Computed values

At the CHGNet 0.3.0 (machine-learned potential) level, WMoS3O [Imma] (remark: doubtful: the cells may differ in a second way, such as a distortion that only some of them made, so their differences needn't come from the stated change) shows an energy relative to the ordered Amm2 structure of -12.01 meV per atom.
According to r2SCAN meta-GGA, HfWO5 [C2] has a conduction-band effective mass of 2.33 m0.
According to r²SCAN+D3(BJ), triclinic TaNbW2S8 [P1] has a cell length a of 3.252 Å, a cell length b of 5.646 Å, a c lattice constant of 12.64 Å, a crystallographic density D_x of 6.646 g/cm3, a nearest-neighbor distance averaged over all atoms of 2.418 Å and a distance from tantalum to the closest atom in its first coordination shell of 2.440 Å.
According to HSE06 hybrid DFT, rhombohedral In2Ga2AlP5 [R3m] has a calculated E_gap of 1.82 eV.
At the GW (G0W0@PBE) level, Mg2SiO4 [I4/mmm] (at 2.5 GPa) shows a calculated E_gap of 5.91 eV. Measurements on Mg2SiO4 (forsterite, Pnma) at ambient pressure find a band gap of 8.8 eV (298 K, approximate value).
At the DFT-LDA level, tetragonal ordered In0.5Al0.5P [P-4m2] (+0.8% biaxial strain parallel to (001)) (remark: without LO-TO splitting) shows an ω_max(Γ) of 416 cm⁻¹.
According to r2SCAN meta-GGA, vacancy-ordered double perovskite cesium hexachlorotitanate has a calculated E_gap of 2.60 eV. When Cs2TiCl6 (Fm-3m) is measured, the optical gap is 2.54 eV (film, optical absorption onset).
At the PET-MAD-S 1.6 (machine-learned potential) level, tetragonal TeMoS6 [P4/mmm] shows a V/N of 28.9 Å³ per atom.
According to MACE-MPA-0 (machine-learned potential), tetragonal MnPdPtCo [P4mm] (remark: doubtful: it relaxed to a cell whose proportions differ from the given one's by over 8%; without LO-TO splitting) has an ω_max(Γ) of 210 cm⁻¹.
According to PW91, cubic VMnNiSn [F-43m] (under an applied pressure of 16 GPa) (remark: doubtful) has a magnetization M of 0.11 μ_B/atom.
According to HSE06 hybrid DFT, hexagonal BAs (boron arsenide) [P63/mmc] (under an applied pressure of 3 GPa) has a calculated E_gap of 0.00 eV. Experiment gives BAs (zincblende, F-43m) at ambient pressure a band gap of 1.82 eV.
At the PET-OMAD-S (machine-learned potential) level, B33 ZrNi (-1.6% biaxial strain parallel to (001)) shows a V/N of 15.9 Å³ per atom. As measured, unstrained ZrNi (Cmcm) has a volume of 16.65 Å³/atom (diffraction).
At the TPSS level, CsCl-type IrAl shows a mean Fermi velocity ⟨v_F⟩ of 4.710 10⁵ m/s.
According to DFT (PBEsol), hexagonal Ag4In [P-6m2] (+3.6% biaxial strain parallel to (0001)) has a N(E) within ~0.2 eV of E_F of 0.265 states/eV per atom, a strain energy per atom of 18.99 meV per atom and an average in-plane stress (tensile positive) of 4.367 GPa.
According to r2SCAN meta-GGA, triclinic Cu2V3BiO8 [P-1] has a magnetization M of 0.21 μ_B/atom.
According to GW (G0W0@PBE), GaN (gallium nitride) (under uniaxial strain of -0.5% in the [0001] direction) has a calculated E_gap of 3.14 eV. As measured, unstrained GaN (hexagonal, P63mc) has a band gap of 3.4 eV.
According to CHGNet 0.3.0 (machine-learned potential), WTi3O8 [C2/m] has a min. optical phonon freq. at Γ (imag. as negative) of -115.2 cm⁻¹.
At the r2SCAN meta-GGA level, tetragonal ordered Ta0.6Nb0.4C [I4/mmm] shows a N(E) within ~0.2 eV of E_F of 0.324 states/eV per atom.
At the r²SCAN+D3(BJ) level, monoclinic W2Mo2SSe7 [Pm] (+4.5% biaxial strain parallel to (001)) shows a maximum distance from S to its first-shell neighbors of 2.453 Å and an ε_zz (z normal to the (001) plane) of -1.807 %.
According to PET-OMat-S (machine-learned potential), trigonal Cu6S5Te [P3m1] (remark: without LO-TO splitting) has an ω_max(Γ) of 323 cm⁻¹.
At the DFT (PBEsol) level, Sr2CaTi3O9 [P4/mmm] (at 3 GPa) (remark: doubtful) shows a direction-averaged hole mass m_h (harmonic mean) of 1.115 m0.
At the DFT (PBE) level, Pb3SnS2Se2 [Pmmm] (-2% uniaxial strain along [100]) shows a strain energy per atom of 2.097 meV per atom and a uniaxial stress (tension positive) of -1.173 GPa.
At the DFT (PBE) level, orthorhombic BaCaTi2O6 [Imm2] shows a ΔH_f of -3.08 eV atom⁻¹.
At the DFT (PBE) level, trigonal VSi5C6 [P3m1] shows a crystallographic density D_x of 3.409 g/cm3, a nearest-neighbor distance averaged over all atoms of 1.898 Å, a cell length a of 3.099 Å, a c lattice constant of 15.43 Å and a mean bond length between the V site and its 4 nearest neighbours of 1.969 Å.
According to DFT (PBE), a 2D slab of BiSb5Te9 (uniaxially strained by +2% along a shortest lattice vector) has a lateral strain ε_lat (in-plane) of -0.492 %.
According to DFT (PBE), InCuH2O2 [P-4m2] has a N(E) within ~0.2 eV of E_F of 0.113 states/eV per atom.
According to GFN1-xTB (tight binding), trigonal ordered Ge0.4Si0.6C [P3m1] (+1.5% biaxial strain parallel to (0001)) has a calculated direct band gap of 3.519 eV.
According to DFT (PBEsol), monoclinic Ga6PAs3Sb2 [Cm] has a first-shell ⟨d⟩ at the Ga site of 2.791 Å.
According to DFT (PBE), tetragonal VO2 (vanadium dioxide) [I4/mmm] has a magnetization M of 0.32 μ_B/atom.
At the r2SCAN meta-GGA level, rhombohedral ordered Ta0.5Nb0.5Si [R-3m] shows a N(E) within ~0.2 eV of E_F of 0.566 states/eV per atom.
At the PBE+D3 level, antifluorite lithium oxide (+1.2% biaxial strain parallel to (110)) shows a V/N of 8.3 Å³ per atom. Measurements on unstrained Li2O (Fm-3m) find a volume of 8.18 Å³/atom (diffraction).
According to DFT (PBE), orthorhombic InBPSb [Pmm2] has a N(E) within ~0.2 eV of E_F of 0.448 states/eV per atom and a mean Fermi velocity ⟨v_F⟩ of 6.652 10⁵ m/s.